Computed values

Calculations on Mg3Au4Sn [No. 229] with PET-OMat-S (machine-learned potential) yield a modulus of rigidity (Hill average) of 25.34 GPa, a VRH Young's modulus of 68.71 GPa, a second-order elastic constant C11 of 100.5 GPa, a second-order elastic constant C12 of 68.96 GPa, a second-order elastic constant C44 of 34.85 GPa and a Voigt-Reuss-Hill Poisson ratio ν_VRH of 0.356.
With DFT-LDA, we obtain for Mg3ZnO4 [No. 156] (+1.5% (0001) biaxial strain) an E(ε) − E(0) of 3.731 meV/atom and a mean in-plane normal stress in the tension-positive convention of 3.372 GPa.
With DD-RSH-CAM, we obtain for Al2SiSe [No. 122] (with the lattice vectors of Al2SiTe) a calculated VBM–CBM gap of 1.80 eV.
In the lab, S (Fddd) shows a band gap of 2.6 eV (300 K). With r2SCAN+D3(BJ), we obtain for sulfur [No. 20] a calculated VBM–CBM gap of 1.90 eV.
With EAM (force field), we obtain for Ta2Co [No. 140] (biaxially strained by -3% in the (001) plane, cell otherwise fixed) (remark: without LO-TO splitting) a top zone-centre optical mode of 323 cm-1.
Calculations on RbCsZnO2 [No. 107] with HSE06 hybrid DFT yield a mass density of 4.091 g/cm3, a ⟨d_NN⟩ of 2.198 Å, a length of lattice vector a of 4.321 Å, a unit-cell parameter c of 13.73 Å and a mean bond length between the Cs site and its 5 nearest neighbours of 3.052 Å.
With HSE06 hybrid DFT, we obtain for SrMg2H6 [No. 123] (under 12 GPa pressure) an average volume per atom of 10.4 A^3/atom.
With DFT (PBEsol), we obtain for Ruddlesden-Popper Sr2MnO4 (+2.4% (100) biaxial strain) (remark: not the ground state) a calculated VBM–CBM gap of 0.00 eV.
Calculations on Sc2IrAg [No. 225] with vdW-DF-cx yield an electronic density of states near the Fermi level (within about 0.2 eV) of 0.618 states/eV per atom and an avg. Fermi velocity v_F of 4.763 10⁵ m/s.
Calculations on Zr3Pd5AuAl3 [No. 44] with r2SCAN meta-GGA (remark: doubtful: the cell and its end members may not have kept one structure) yield an alloy formation enthalpy from the Fm-3m parent compounds ZrAu2Al and ZrPd2Al of -1.023 meV/atom.
Calculations on PtCu2Al4 [No. 65] with OFR2 yield an electronic density of states near the Fermi level (within about 0.2 eV) of 0.187 states/eV per atom.
In experiments on unstrained SiC (24-layer polytype, R3m), the volume is 10.37 Å³/atom (diffraction). Calculations on silicon carbide [No. 156] (under uniaxial strain of -1.5% in the [11-20] direction) with Vashishta (force field) yield an average volume per atom of 10.2 A^3/atom.
With HSE06 hybrid DFT, we obtain for In2PbI6 [No. 146] a calculated VBM–CBM gap of 1.77 eV.
Calculations on YTaAs [No. 139] with DFT (PBEsol) yield an E_f of -0.88 eV/atom.
With HSE06 hybrid DFT, we obtain for LaCo2SnSi [I4mm] (on the lattice of LaCo2SiGe) (remark: without LO-TO splitting) a top zone-centre optical mode of 429 cm-1.
Calculations on thallium niobate [No. 160] with HSE06 hybrid DFT yield a lowest optical phonon frequency at Γ (imaginary shown as negative) of 104.2 cm-1.
With DFT (PBEsol), we obtain for Nb4RuAlN2 [No. 187] a second-order elastic constant C33 of 374.1 GPa, a second-order elastic constant C44 of 97.04 GPa, a Voigt-Reuss-Hill Poisson ratio ν_VRH of 0.293, a longitudinal sound speed in the polycrystalline material of 6.776 km/s, a transverse sound velocity v_t of the polycrystalline aggregate of 3.668 km/s and a Θ_D (elastic) of 508.8 K.
With DFT-LDA, we obtain for FeCo3Pt2 [No. 10] (remark: doubtful: it includes the strain energy of another functional's geometry) an E_f of -0.01 eV/atom.
With r2SCAN meta-GGA, we obtain for PbGe4 [No. 160] a mass density of 6.271 g/cm3, a ⟨d_NN⟩ of 2.531 Å, a length of lattice vector a of 4.190 Å, a unit-cell parameter c of 52.02 Å and a mean bond length between the Pb site and its 4 nearest neighbours of 2.675 Å.
With r2SCAN meta-GGA, we obtain for CsNaCd2P2 [No. 164] an average volume per atom of 27.0 A^3/atom.
Calculations on cubic perovskite BaCrO3 [No. 221] with MACE-MPA-0 (machine-learned potential) (remark: not the ground state) yield an average volume per atom of 12.9 A^3/atom.
With r2SCAN meta-GGA, we obtain for Ba2CuAgCd2S5 [No. 8] (biaxially strained by +2.25% in the (001) plane, cell otherwise fixed) (remark: without LO-TO splitting) a top zone-centre optical mode of 295 cm-1.
With TPSS, we obtain for V4InGeN2 [No. 187] an electronic density of states near the Fermi level (within about 0.2 eV) of 0.819 states/eV per atom.
Calculations on TaMoS3Te [No. 156] with HSE06+D3(BJ) yield an incompressibility of 57 GPa.
With r2SCAN meta-GGA, we obtain for NaAlPH [No. 186] (under 7.5 GPa pressure) a lowest optical phonon frequency at Γ (imaginary shown as negative) of 112.0 cm-1, an average electronic part of the relative permittivity of 5.524, a directionally averaged long-wavelength refractive index of 2.350 and a birefringence Δn (n_e − n_o) of -0.334.
With r2SCAN+SOC, we obtain for LaTiIr2Ga [No. 119] an electronic density of states near the Fermi level (within about 0.2 eV) of 0.783 states/eV per atom.
With MACE-MPA-0 (machine-learned potential), we obtain for YScGa [P4/nmm] a lowest optical phonon frequency at Γ (imaginary shown as negative) of 84.62 cm-1.
With BEEF-vdW, we obtain for CaLiLuIn [No. 216] (remark: without LO-TO splitting) a top zone-centre optical mode of 261 cm-1.
With r2SCAN meta-GGA, we obtain for Ru2Co2Ni [No. 10] (-1% (001) biaxial strain) an electronic density of states near the Fermi level (within about 0.2 eV) of 1.033 states/eV per atom, a spin polarization near the Fermi level of -27.94 %, a max. atomic spin moment m_s of 2.063 Bohr magnetons, an E(ε) − E(0) of 4.191 meV/atom and a mean in-plane normal stress in the tension-positive convention of -5.600 GPa.
Calculations on VZrCrRu [No. 99] with WC yield an electronic density of states near the Fermi level (within about 0.2 eV) of 0.788 states/eV per atom, an avg. Fermi velocity v_F of 3.444 10⁵ m/s, a spin polarization near the Fermi level of -12.06 % and a max. atomic spin moment m_s of 0.635 Bohr magnetons.
With MACE-MPA-0 (machine-learned potential), we obtain for β-cristobalite silica [No. 122] (+1.6% (001) biaxial strain) an E(ε) − E(0) of 1.143 meV/atom and a mean in-plane normal stress in the tension-positive convention of 0.726 GPa.
With PET-OMat-S (machine-learned potential), we obtain for Pt2B [No. 194] an average volume per atom of 13.0 A^3/atom.